CaMnC (space group P42/nnm)
functional: r²SCAN
average volume per atom: 17.5 Å3/atom

cubic perovskite KBiO3 (space group Pm-3m)
functional: r²SCAN
average volume per atom: 14.8 Å3/atom

Ca3Zn2P2H4 (space group No. 139)
functional: PBE
average volume per atom: 15.3 Å3/atom

Co3GeSi2 (space group No. 26)
functional: r²SCAN
average volume per atom: 12.0 Å3/atom

K5AuP2 (space group No. 194)
functional: r²SCAN+rVV10
average volume per atom: 31.6 Å3/atom
lab value: volume 32.18 Å³/atom (diffraction)

LaBeFeO4 (space group No. 173)
functional: r²SCAN+U
average volume per atom: 12.7 Å3/atom

PrInN2 (space group Pna21)
functional: PBEsol
average volume per atom: 17.9 Å3/atom

LaMn4Sn2 (space group No. 129)
functional: r²SCAN
average volume per atom: 21.4 Å3/atom

Cd2PdO4 (space group No. 55)
functional: r²SCAN
average volume per atom: 12.1 Å3/atom

calcium carbonate (space group No. 155)
functional: HSE06
average volume per atom: 12.6 Å3/atom
lab value: CaCO3 (R-3c): volume 12.27 Å³/atom (diffraction)

IrCu3H6 (space group No. 163)
functional: r²SCAN
average volume per atom: 9.8 Å3/atom

Sr2ZnO2I2 (space group No. 64)
functional: r²SCAN+rVV10
average volume per atom: 23.4 Å3/atom